GGA-PBE run on α-Zr [P6₃/mmc, no. 194], (101̄0) surface, 8.3 Å slab finished: work function = 4.33 eV; vs measured: Zr (α, P63/mmc): work function 4.05 eV
GGA-PBEsol run on Ta₂GaC MAX phase [P6₃/mmc, no. 194], (101̄0) surface, 13.4 Å slab finished: work function = 4.28 eV
rev-vdW-DF2 run on TiNbN2 [P-6m2], (11-20) surface, 8.9 Å film finished: density of states within about 0.2 eV of the Fermi level = 0.672 states/eV per atom
r2SCAN+rVV10 run on rhombohedral WS₂, 2D form, 4-layer slab (remark: doubtful) finished: electron affinity = 4.00 eV
GGA-PBE run on 1T-HfS₂ [P3̄m1, no. 164] finished: mean electron mass = 0.59 m_e
GGA-PBEsol run on CoAg intermetallic [P6̄m2, no. 187] finished: bulk modulus = 156 GPa
PBE+D3(BJ) run on sodium titanium tungsten oxide NaTiWO₄ [P3m1, no. 156], 2D form, 2-layer slab finished: density of states within about 0.2 eV of the Fermi level = 0.430 states/eV per atom, spin polarisation near the Fermi level = 40.95 %, largest spin moment on one atom = 0.390 μB
rev-vdW-DF2 run on GeSb₂S₂Te₂ [R3m, no. 160], 2D form, 1 layer thick (remark: doubtful: it includes the strain energy of another functional's geometry) finished: energy of formation = -0.12 eV/atom
revPBE run on Pt₂GeSi [P2₁/m, no. 11], (010) surface, 5.5 Å slab (remark: doubtful: it includes the strain energy of another functional's geometry) finished: surface energy = 1.26 J/m2
LDA run on BaSrTiSnO6 [Pmm2] finished: lattice constant a = 5.593 Å, lattice constant b = 5.616 Å, lattice constant c = 4.017 Å
GGA-PBEsol run on manganese phosphide Mn₂P [P6̄2m, no. 189], (101̄0) surface, 20.8 Å slab finished: density of states within about 0.2 eV of the Fermi level = 0.874 states/eV per atom, spin polarisation near the Fermi level = 23.26 %, largest spin moment on one atom = 2.505 μB
AM05 run on beta′-AgZn finished: theoretical band gap = 0.00 eV; vs measured: AgZn (phase not stated): band gap 0 eV (metallic, no gap)
GGA-PBEsol run on α-cristobalite SiO2 [P41212], (001) surface, 7.0 Å film finished: ionization energy = 8.08 eV; vs measured: SiO2 (amorphous): ionisation energy 9.4 eV
SCAN run on zinc-blende AlP, (110) surface, 5.8 Å slab finished: theoretical smallest direct gap = 0.745 eV; vs measured: bulk AlP (F-43m): smallest direct gap 3.62 eV
GGA-PBE run on Tl₃AsSe₃ [R3m, no. 160] finished: highest zone-centre vibration of the computed cell = 230.8 cm⁻¹
LDA run on Hf₂Se₃S [P3̄m1, no. 164] (remark: doubtful: it includes the strain energy of another functional's geometry) finished: energy of mixing from HfS2 and HfSe2 in the P-3m1 structure = 3.439 meV/atom
r²SCAN run on Sr2CrHfO6 [Fm-3m], Sc substituting for Cr, 1 in 4 finished: lattice constant a = 7.982 Å, mean distance from the doped site to its 6 nearest neighbours = 2.024 Å, change in volume per atom = 2.493 %
HSE06@PBE run on tungsten molybdenum sulfide WMoS₄ [C2/m, no. 12], 2D form, 2-layer slab finished: theoretical band gap = 1.80 eV; vs measured: WMoS4 (alloy, P63/mmc): optical gap 1.87 eV (1 layer, reflectance contrast at room temperature)
LDA run on TiSSe [R3m, no. 160], 2D form, 1 layer thick (remark: doubtful) finished: electron affinity = 5.96 eV
optB88-vdW run on Pd, (110)-oriented film, ~8 Å thick, outermost Pd replaced by Pt finished: density of states within about 0.2 eV of the Fermi level = 2.333 states/eV per atom
r²SCAN run on Al3InGaAs5 [Pm] finished: mean electron mass = 0.10 m_e
PBE+D3(BJ) run on Ga12SbTe8Se3 [P31m], middle pair (remark: doubtful) finished: net spin moment of the cell = 0.245 μB, largest spin moment on one atom = 0.018 μB, interaction energy of the pair (negative for attraction) = 0.166 eV
revPBE run on AlCu intermetallic [R3̄m, no. 166], (101̄0) surface, 4.0 Å slab finished: density of states within about 0.2 eV of the Fermi level = 0.453 states/eV per atom
r2SCAN+rVV10 run on KSbS₂ [C2/c, no. 15], (001) surface, 8.9 Å slab finished: theoretical band gap = 1.64 eV; vs measured: bulk KSbS2 (C2/c): band gap 1.67 eV (polycrystal, 300 K, database entry flagged as not calculated)
GGA-PBE run on YCu₄Al₈ intermetallic [Immm, no. 71], neutral aluminum vacancy (10-fold site), cell size N_atoms = 26 finished: density of states within about 0.4 eV of the Fermi level = 0.268 states/eV per atom
WC run on magnesium zinc selenide MgZn₃Se₄ [P4̄3m, no. 215] finished: hole mass (harmonic mean over directions) = 0.268 m_e, energy of mixing from ZnSe and MgSe in the F-43m structure = 13.32 meV/atom
LDA run on AgCd [Pm-3m], (110) surface, 9.4 Å film finished: density of states within about 0.2 eV of the Fermi level = 0.336 states/eV per atom
r²SCAN run on MgBi2O6 [P42/mnm] (remark: doubtful: the gap is so narrow that the bands may be crossed or inverted) finished: theoretical band gap = 0.10 eV; vs measured: band gap 1.8 eV (approximate, n-type conducting)
r²SCAN run on hawleyite (CdS) finished: mean electron mass = 0.15 m_e; vs measured: CdS (hexagonal, P63mc): electron mass 0.21 m_e
GGA-PBEsol run on ZrTiO4 [I41/a] finished: density = 5.288 g/cm³, mean distance to the nearest neighbour = 1.895 Å, lattice constant a = 4.949 Å, lattice constant c = 10.41 Å, mean distance from Ti to its 4 nearest neighbours = 1.846 Å; vs measured: ZrTiO4 (orthorhombic, Pbcn): density 5.15 g/cm³ (theoretical density from unit cell)
r²SCAN run on ScTaMnCo intermetallic [P4mm, no. 99] (remark: without LO-TO splitting) finished: top optical phonon = 293 cm-1
SevenNet-l3i5+D3(BJ) (machine-learned potential) run on In2Ga2SSe3 [P3m1] finished: shear modulus (Hill average) = 11.88 GPa, Young's modulus (Hill average) = 31.76 GPa, elastic constant C11 = 68.94 GPa, elastic constant C12 = 36.73 GPa, elastic constant C13 = 14.10 GPa, elastic constant C33 = 42.36 GPa